PBE+D3(BJ) run on In3GaSe4 (space group P3m1) finished: lattice constant a = 3.962 Å, lattice constant c = 16.60 Å
rVV10 run on protactinium pentachloride (space group C2/c) finished: lattice constant a = 7.782 Å, lattice constant b = 11.27 Å, lattice constant c = 8.488 Å; vs measured: a = 7.97, b = 11.35, c = 8.36 Å (X-ray diffraction, on the paper's own axes)
PBE run on distrontium cuprate (space group Immm) finished: lattice constant a = 3.543 Å, lattice constant b = 3.977 Å, lattice constant c = 12.66 Å, density = 5.337 g/cm³, mean distance to the nearest neighbour = 2.150 Å, shortest distance between two atoms = 1.961 Å; vs measured: a = 12.709, b = 3.914, c = 3.499 Å (orthorhombic, linear Cu-O chains, powder X-ray diffraction, on the paper's own axes)
PBE+D3(BJ) run on 2H-tungsten diselenide (space group P63/mmc), tantalum replacing tungsten (Ta_W), biaxial ε∥ = +0.8% on (0001), 25% Ta finished: lattice constant a = 3.307 Å, lattice constant c = 12.74 Å, mean distance from the doped site to its 6 nearest neighbours = 2.572 Å, change in volume per atom = -0.075 %
PBEsol run on InAl3O6 (space group R3), silicon replacing indium (Si_In), 1 out of 4 finished: lattice constant a = 4.937 Å, lattice constant c = 13.27 Å, mean distance from the doped site to its 6 nearest neighbours = 1.870 Å, change in volume per atom = -1.503 %
PBEsol run on Al2NP (space group R3m) finished: lattice constant a = 3.448 Å, lattice constant c = 17.43 Å, density = 2.748 g/cm³, mean distance to the nearest neighbour = 2.027 Å, shortest distance between two atoms = 1.901 Å
PBE run on InGaAl2O6 (space group R3), Mg substituting for Al (site 2 of 2), 1 in 8 finished: lattice constant a = 5.105 Å, lattice constant c = 13.61 Å, mean distance from the doped site to its 6 nearest neighbours = 2.085 Å, change in volume per atom = 1.133 %
PBEsol run on cubic gadolinium oxide, chlorine replacing oxygen (Cl_O), 1 out of 24 finished: lattice constant a = 10.80 Å, mean distance from the doped site to its 4 nearest neighbours = 2.677 Å, change in volume per atom = 2.218 %
LDA run on sphalerite-type cadmium telluride finished: lattice constant a = 6.423 Å, density = 6.018 g/cm³, mean distance to the nearest neighbour = 2.781 Å, mean distance from Cd to its 4 nearest neighbours = 2.781 Å; vs measured: a = 6.48 Å (β, cubic), density = 5.87 g/cm³ (zincblende)
PBE+D3(BJ) run on TiPtSe2Te2 (space group P3m1) finished: lattice constant a = 3.782 Å, lattice constant c = 11.11 Å, density = 7.912 g/cm³, mean distance to the nearest neighbour = 2.611 Å, mean spacing of the layers = 11.11 Å
PBE run on Pt3CoGe2Si2 (space group Pm) finished: lattice constant a = 5.546 Å, lattice constant b = 3.602 Å, lattice constant c = 6.064 Å, density = 11.59 g/cm³, mean distance to the nearest neighbour = 2.406 Å, mean distance from Co to its 10 nearest neighbours = 2.618 Å
LDA run on VSbO5 (space group Pm) finished: lattice constant a = 3.774 Å, lattice constant b = 3.664 Å, lattice constant c = 6.549 Å, density = 4.840 g/cm³, mean distance to the nearest neighbour = 1.830 Å, mean distance from V to its 6 nearest neighbours = 1.896 Å
PBE+D3(BJ) run on InGa3Se3S (space group P3m1) finished: lattice constant a = 3.790 Å, lattice constant c = 15.99 Å
PBEsol run on Hf2ZrS6, phosphorus replacing sulfur (P_S) (next to 3 Hf) in a sheet, 1 out of 18 finished: lattice constant a = 3.597 Å, lattice constant b = 18.69 Å, height between the outermost atoms = 3.005 Å, mean distance from the doped site to its 3 nearest neighbours = 2.550 Å, change in area per atom = -0.917 %
PBE+D3(BJ) run on SnSiS2Se2 (space group Pm) finished: lattice constant a = 5.908 Å, lattice constant b = 3.553 Å, lattice constant c = 6.210 Å, density = 4.699 g/cm³, mean distance to the nearest neighbour = 2.443 Å, β of the conventional cell = 90.39 °
LDA run on HfSiC2 (space group R3m), phosphorus replacing carbon (P_C) (next to 1 Hf and 3 Si), 1 out of 14 finished: lattice constant a = 3.294 Å, lattice constant c = 16.83 Å, mean distance from the doped site to its 4 nearest neighbours = 2.355 Å, change in volume per atom = 3.484 %
PBEsol run on zincblende zinc sulfide, bromine replacing sulfur (Br_S), 12.5% Br substitution finished: lattice constant a = 5.440 Å, mean distance from the doped site to its 4 nearest neighbours = 2.658 Å, change in volume per atom = 4.857 %
PBE+D3(BJ) run on Nb2WMoS8 (space group Pmm2), iron replacing molybdenum (Fe_Mo), 1 out of 4 (remark: doubtful) finished: lattice constant a = 3.223 Å, lattice constant b = 11.93 Å, lattice constant c = 5.582 Å, mean distance from the doped site to its 6 nearest neighbours = 2.307 Å, change in volume per atom = -0.857 %
r²SCAN run on GeC7 (space group P-43m), boron replacing germanium (B_Ge), 1 out of 8 finished: lattice constant a = 3.822 Å, mean distance from the doped site to its 4 nearest neighbours = 1.607 Å, change in volume per atom = -2.386 %
PBE run on LiSrN (space group P42/mmc) finished: lattice constant a = 3.925 Å, lattice constant c = 7.094 Å; vs measured: a = 3.924, c = 7.085 Å
PBEsol run on GeSi2C2Sn (space group P3m1), phosphorus replacing carbon (P_C) (site 1 of 4), 1 out of 12 finished: lattice constant a = 3.537 Å, lattice constant c = 17.57 Å, mean distance from the doped site to its 4 nearest neighbours = 2.344 Å, change in volume per atom = 3.161 %
PBEsol run on TaFe2 (space group P63/mmc), zinc replacing iron (Zn_Fe) (site 2 of 2), 12.5% Zn substitution finished: lattice constant a = 4.745 Å, lattice constant c = 7.842 Å, mean distance from the doped site to its 6 nearest neighbours = 2.430 Å, change in volume per atom = 3.446 %
PBE run on cubic zirconium carbide finished: lattice constant a = 4.710 Å, density = 6.561 g/cm³, mean distance to the nearest neighbour = 2.355 Å, shortest distance between two atoms = 2.355 Å; vs measured: a = 4.685 Å, density = 6.5 g/cm³ (rocksalt, 298 K)
r²SCAN run on Sn2SiGe3 (space group P3m1), indium replacing tin (In_Sn) (next to 3 Ge and 1 Si), 1 out of 8 finished: lattice constant a = 4.184 Å, lattice constant c = 10.36 Å, mean distance from the doped site to its 4 nearest neighbours = 2.587 Å, change in volume per atom = -0.212 %